Formula & Symmetry & Case & Method & Result & experimental value \\
\hline
tantala (Ta$_{2}$O$_{5}$) & Cmmm & +2.25% equibiaxial strain in (001) & PET-MAD-S 1.6 (machine-learned potential) & V/N 14 Å^3/atom & unstrained Ta2O5 (Pmmm): volume = 12.73 Å³/atom (diffraction) \\
breithauptite (NiSb) & P63/mmc & - & DFT-PBE & DOS within ~0.2 eV of E$_{F}$ 0.539 states/eV per atom; average Fermi velocity 5.951 10⁵ m/s & - \\
ordered Li$_{0.5}$Na$_{0.5}$Cl$_{0.5}$Br$_{0.5}$ & R3m & +1.5% equibiaxial strain in (0001) & DFT-PBE & unit-cell parameter a 4.012 Å; c lattice constant 19.38 Å; density 2.679 g/cc; average distance from each atom to its closest neighbor 2.767 Å; smallest first-neighbour distance of chlorine 2.735 Å; largest Cl–ligand distance in the first coordination shell 2.830 Å & - \\
ordered Ta$_{0.5}$Nb$_{0.5}$MoP$_{2}$ & Amm2 & - & DFT-r2SCAN & V/N 15 Å^3/atom & - \\